crystal & symmetry & theory & lattice parameter a [angstrom] & lattice parameter b [angstrom] & cell parameter along the c axis [angstrom] & unit cell parameter beta [degrees] & observed \\
\hline
Pb2VO2(SeO3)2Cl & P21 & GGA-PBEsol & 8.338 & 5.277 & 10.652 & 111.73 & a = 8.333, b = 5.317, c = 10.71 Å (single crystal, 293 K, single-crystal X-ray diffraction, on the paper's own axes) \\